Simulation summary

GaAlNAs (space group P3m1, No. 156), shear strain of +1.5% between the [0001] and [1-100] directions by DFT (PBE) => calculated band gap 0.0 eV
AuAlF4 (space group Cmmm), on the lattice of AgAlF4 by PBE+D4 (remark: doubtful) => directionally averaged hole effective mass (harmonic mean) 1.601 m_0
NiRh2 (space group Immm, No. 71) by DFT (PBEsol) => mass density 11.59 g/cm3, mean distance to the closest neighbouring atom 2.578 angstrom, lattice parameter a 2.661 angstrom, lattice parameter b 3.647 angstrom, c-axis length 7.812 angstrom, mean bond length between the Rh site and its 12 nearest neighbours 2.616 angstrom
RhCo2Pt3 (space group P4/mmm), +0.5% uniaxial strain along [100] by MACE-MPA-0 (machine-learned potential) => energy difference ΔE with respect to the unstrained lattice 0.318 meV atom⁻¹, uniaxial stress σ (positive in tension) 1.454 GPa
indium (space group R-3m, No. 166) by DFT (PBE) => cell volume per atom 28 A^3/atom [experimental value: In (I4/mmm): volume = 26.14 Å³/atom (diffraction)]
SbScSeTe2 (space group R3m, No. 160) by DFT (LDA) => arithmetic mean of the Voigt and Reuss shear moduli 29.09 GPa, E_Hill 72.03 GPa, elastic modulus C11 90.33 GPa, elastic modulus C12 25.16 GPa, elastic modulus C13 28.18 GPa, elastic modulus C33 70.76 GPa
Cu2WS4 (space group P-42m), +3% biaxial strain in the (001) plane by PBE+D3(BJ) => strain component in the direction normal to (001) -1.736 %
TiSnS4 (space group Imma, No. 74) by DFT (PBEsol) => lattice parameter a 6.853 angstrom, lattice parameter b 7.304 angstrom, c-axis length 10.16 angstrom, mass density 3.851 g/cm3, mean distance to the closest neighbouring atom 2.454 angstrom, minimum distance from Sn to its nearest neighbors 2.544 angstrom
zirconium germanate (space group I-4m2, No. 119) by DFT (LDA) => mass density 5.186 g/cm3, mean distance to the closest neighbouring atom 1.915 angstrom, lattice parameter a 3.787 angstrom, c-axis length 10.18 angstrom, mean bond length between the Zr site and its 6 nearest neighbours 2.060 angstrom
W3Ge2Si4 (space group Fmm2, No. 42), (010)-plane biaxial strain: +1.6%, cell clamped out of plane by DFT (PBEsol) => energy difference ΔE with respect to the unstrained lattice 12.11 meV atom⁻¹, average in-plane stress (σxx + σyy)/2 (tensile > 0) 8.404 GPa
ordered Ga0.5Al0.5BN2 (space group P3m1, No. 156), biaxially strained by -4.5% in the (0001) plane by PET-MAD-S 1.6 (machine-learned potential) => cell volume per atom 8 A^3/atom
VTaO2Se2 (space group Cmmm, No. 65) by DFT (PBEsol) => lattice parameter a 6.578 angstrom, lattice parameter b 8.829 angstrom, c-axis length 3.174 angstrom, mass density 7.600 g/cm3, mean distance to the closest neighbouring atom 2.167 angstrom
FeMn2CSn (space group P4/mmm, No. 123) by MACE-MPA-0 (machine-learned potential) => formation energy from the elements 0.0 eV atom⁻¹
HfVO4 (space group Cmmm), +2.25% uniaxial strain along [001] by DFT (PBE) => density of states N(E) averaged over approximately EF ± 0.2 eV 0.447 states/eV per atom, spin polarization near the Fermi level 99.99 %, largest single-site spin moment (m_max) 1.000 μ_B, energy difference ΔE with respect to the unstrained lattice 4.635 meV atom⁻¹, uniaxial stress σ (positive in tension) 6.002 GPa
CsCl-type HfOs, (111)-plane biaxial strain: +2%, cell clamped out of plane by DFT (PBE) => mean distance to the closest neighbouring atom 2.818 angstrom, minimum distance from Os to its nearest neighbors 2.818 angstrom, largest Os–ligand distance in the first coordination shell 2.869 angstrom
ordered Sc0.5In0.5N (space group I41/amd, No. 141) by DFT (r2SCAN) (remark: doubtful: it includes the strain energy of another functional's geometry) => energy relative to the Cm ordering 1.547 meV atom⁻¹
ZrVSe3Te, freestanding sheet by DFT (r2SCAN) (remark: doubtful) => vacuum work function 5.2 eV
TiW2NbS8 (space group P3m1, No. 156), biaxially strained by +1% in the (0001) plane by PBE+D3(BJ) => lattice parameter a 3.254 angstrom, c-axis length 23.79 angstrom, mass density 5.824 g/cm3, mean distance to the closest neighbouring atom 2.430 angstrom, minimum distance from S to its nearest neighbors 2.407 angstrom, largest S–ligand distance in the first coordination shell 2.459 angstrom
K3TaO8 (space group I-42m, No. 121) by r2SCAN+D3(BJ)-ATM (remark: doubtful) => directionally averaged hole effective mass (harmonic mean) 3.792 m_0
marcasite-type iron diselenide, +1.2% strain applied along the [010] axis by DFT (PBE) (remark: doubtful) => cell volume per atom 17 A^3/atom [experimental value: unstrained FeSe2 (Pnnm): volume = 16.51 Å³/atom (148 K, diffraction)]
tetragonal zinc phosphide, biaxially strained by +2% in the (001) plane by HSE06@PBE => calculated minimum direct band gap 0.563 eV [experimental value: unstrained Zn3P2 (P42/nmc): band gap = 1.5 eV (300 K, direct)]
Ni4MnFe3 (space group I4/mmm) by DFT (PBE) => largest single-site spin moment (m_max) 3.011 μ_B
body-centered cubic molybdenum by DFT (PBE) => density of states N(E) averaged over approximately EF ± 0.2 eV 0.631 states/eV per atom, mean Fermi speed 7.718 10⁵ m/s, energy relative to fcc -420.0 meV atom⁻¹
Ta3W2C5 (space group Immm, No. 71), biaxially strained by +0.5% in the (001) plane by DFT (PBE) => density of states N(E) averaged over approximately EF ± 0.2 eV 0.404 states/eV per atom, energy difference ΔE with respect to the unstrained lattice 1.161 meV atom⁻¹, average in-plane stress (σxx + σyy)/2 (tensile > 0) 3.243 GPa
titanium orthosilicate (space group Cmmm, No. 65) by TPSS => formation energy from the elements -2.8 eV atom⁻¹
Ge3Si (space group P-4m2) by DFT (PBE) (remark: without LO-TO splitting) => highest Γ-point phonon frequency 382 1/cm
ordered Si0.5Ge0.5 (space group P63/mmc, No. 194) by DFT (PBEsol) (remark: doubtful: it includes the strain energy of another functional's geometry) => relative energy E_rel (reference: R-3m structure) 265.0 meV atom⁻¹
Ca2TiSnO6 (space group P4/mmm) by DFT (LDA) => cell volume per atom 12 A^3/atom
wurtzite InN (space group P63mc), +1.2% biaxial strain in the (0001) plane by DFT (PBE) => cell volume per atom 16 A^3/atom [experimental value: unstrained InN (P63mc): volume = 15.39 Å³/atom (diffraction)]
ZnSnO2 (space group Imma) by SevenNet-0+D3(BJ) (machine-learned potential) => lowest ω_opt(Γ) (< 0 if imaginary) 42.68 1/cm
copper(II) fluoride (space group Pbca, No. 61) by r2SCAN+D3(BJ) (remark: doubtful) => c-axis length 5.487 angstrom
ordered Mg0.5Zn0.5Al2S4 (space group F-43m, No. 216) by MACE-MPA-0 (machine-learned potential) => lowest ω_opt(Γ) (< 0 if imaginary) 121.3 1/cm